V8NiPd [Cmmm]
functional: r2SCAN+rVV10
formation energy: -0.06 eV/atom

rhombohedral Cd$_3$S$_2$Te$_2$Zn [R3m]
functional: r2SCAN meta-GGA
electron effective mass: 0.12 m0

Ta3Cu2 [I4/mmm]
functional: DFT (PBEsol)
lowest q = 0 optical phonon frequency ν$_{opt}$ (minus sign if imaginary): 98.48 cm⁻¹

rhombohedral CaLa$_2$O$_6$Zr [R3]
functional: HSE06+BSE
remark: doubtful
binding energy of the lowest Q = 0 exciton: 0.902 eV
lowest bright exciton energy: 5.302 eV
refractive index at 589 nm including excitonic effects: 2.119

rhombohedral GaSb [R$\bar{3}$m]
functional: HSE06 hybrid DFT
remark: doubtful: it includes the strain energy of another functional's geometry
formation energy: -0.16 eV/atom
measured: GaSb (F-43m): formation enthalpy -41.8 kJ/mol, or -0.217 eV/atom (298 K)

SnGe2Si5 [I-42m]
functional: MN15-L
calculated band-gap energy: 0.83 eV

monoclinic NNb$_3$P$_3$Ta [Cm]
functional: r2SCAN meta-GGA
formation energy: -0.98 eV/atom

trigonal Hg$_4$Pb$_3$S$_4$Sn [P3m1]
functional: r2SCAN meta-GGA
atomic volume: 28.7 A^3/atom

Cu2CdSnTe4 [I-42m], +2.25% uniaxial strain along [100]
functional: r2SCAN meta-GGA
remark: without LO-TO splitting
maximum zone-center phonon frequency (no LO-TO splitting): 185 cm⁻¹
measured: unstrained Cu2CdSnTe4 (I-42m): highest zone-centre phonon 196 cm⁻¹ (powder, Raman)

L10 AuCu [P4/mmm]
functional: HISS+SOC
calculated band-gap energy: 0.00 eV

monoclinic Bi$_2$MgO$_6$ [C2/m]
functional: SevenNet-l3i5 (machine-learned potential)
formation energy: -1.08 eV/atom

tetragonal CGa$_2$LaMo$_2$ [P4/mmm]
functional: r2SCAN meta-GGA
crystallographic density D$_x$: 7.725 g cm⁻³
mean nearest-neighbour distance: 2.391 Å
unit-cell parameter a: 4.207 Å
c-axis lattice parameter: 5.858 Å
mean Ga-site bond distance (CN = 5): 2.650 Å

cubic CoSiSn [F$\bar{4}$3m]
functional: r2SCAN meta-GGA
crystallographic density D$_x$: 7.160 g cm⁻³
mean nearest-neighbour distance: 2.493 Å
mean nearest-neighbour (NN) distance of silicon for a coordination number of 4: 2.493 Å
mean nearest-neighbour (NN) distance of tin for a coordination number of 4: 2.493 Å

monoclinic BrClH$_2$Li$_4$O$_2$ [Pm]
functional: DFT (PBEsol)
G$_H$: 14.69 GPa
polycrystalline Young's modulus (Hill): 38.68 GPa
Poisson's ratio (Hill): 0.316
longitudinal wave velocity of the polycrystalline aggregate: 4.682 km s⁻¹
speed of sound (shear waves, polycrystal): 2.426 km s⁻¹

hexagonal AsC$_2$Zr$_3$ [P6$_3$/mmc]
functional: r2SCAN+D3(BJ)
density of states within about 0.4 eV of the Fermi energy: 0.304 states/eV per atom

monoclinic AlGe [Cm]
functional: optB88-vdW
remark: doubtful: it includes the strain energy of another functional's geometry
formation energy: 0.01 eV/atom

cubic Cu$_3$Li [Pm$\bar{3}$m], +3.6% shear, axes [110] and [001]
functional: rev-vdW-DF2
remark: doubtful
density of states within about 0.2 eV of the Fermi energy: 0.349 states/eV per atom
mean Fermi velocity ⟨v$_F$⟩: 7.254 10⁵ m/s

RbNaZnF6 [P312], on the lattice of RbNaHgF6
functional: r2SCAN+SOC
remark: doubtful: a missing or small moment may come from starting with too little spin, or none
density of states within about 0.2 eV of the Fermi energy: 1.268 states/eV per atom

CsIF [I4/mmm]
functional: r2SCAN meta-GGA
remark: without LO-TO splitting
maximum zone-center phonon frequency (no LO-TO splitting): 238 cm⁻¹

CoPS [Pmn21]
functional: B1WC
calculated E$_g$^dir: 1.876 eV

tetragonal GeO$_4$Sr$_2$ [I4/mmm]
functional: DFT (PBEsol)
remark: without LO-TO splitting
maximum zone-center phonon frequency (no LO-TO splitting): 602 cm⁻¹

A15 GeV$_3$ [Pm$\bar{3}$n]
functional: HSE12s
density of states within about 0.2 eV of the Fermi energy: 1.018 states/eV per atom

trigonal Al$_2$Fe$_3$Pb [P$\bar{3}$m1]
functional: PET-OMat-S (machine-learned potential)
formation energy: 0.15 eV/atom

tetragonal Ca$_2$Hf$_2$O$_7$Sr [I4/mmm]
functional: rev-vdW-DF2
remark: doubtful: it includes the strain energy of another functional's geometry
formation energy: -3.48 eV/atom

cubic BaF$_6$NaRb$_2$ [Fm$\bar{3}$m]
functional: DFT (PBEsol)
atomic volume: 20.2 A^3/atom

otavite (CCdO$_3$), P = 4.5 GPa
functional: r2SCAN meta-GGA
bulk modulus: 128 GPa
measured: CCdO3 (R-3c) at ambient pressure: bulk modulus 97 GPa

orthorhombic AlGaPSb [Pmc2$_1$]
functional: HSE06 hybrid DFT
electron effective mass: 0.19 m0

NiAs-type NbS [P63/mmc], -2% uniaxial strain along [1-100]
functional: DFT (PBEsol)
atomic volume: 15.0 A^3/atom
measured: unstrained NbS (P63/mmc): volume 15.42 Å³/atom (diffraction)

monoclinic CaFeOS [P2$_1$], biaxially strained by -1.2% in the (100) plane
functional: HSE06 hybrid DFT
highest Γ-point phonon frequency of the simulation cell: 591.6 cm⁻¹
largest local spin magnetic moment μ$_{spin}$: 3.312 Bohr magnetons
energy relative to the unstrained structure: 2.298 meV atom⁻¹
average of the two in-plane principal stresses (tension taken as positive): -1.714 GPa

triclinic ordered Ag$_2$Sn$_{0.5}$Ge$_{0.5}$ [P1]
functional: SOGGA11
calculated band-gap energy: 0.00 eV

monoclinic Au$_2$S$_3$Si [Cc]
functional: HISS+SOC
calculated band-gap energy: 3.06 eV

VCuAu2 [I-4m2]
functional: AM05
remark: not the ground state
atomic volume: 14.8 A^3/atom